Simulation summary

Within PBE+D3(BJ), CuCl (space group P42/ncm) is found to have a volume per atom of 21.1 Å^3/atom. Experiment gives CuCl (P63mc) a volume of 21.25 Å³/atom (diffraction).

CsBa2PCl2 (space group P-6m2) was studied in LDA (remark: doubtful), where its hole conductivity effective mass (directional harmonic mean) equals 2.738 m₀.

BiLa2FeO6 (space group R-3) was studied in MACE-MPA-0 (machine-learned potential), where its bulk modulus K equals 93 GPa.

Within PBE, a 2D sheet of ordered Sn0.5Ge0.5Bi2Te4 is found to have an EA of 3.54 eV.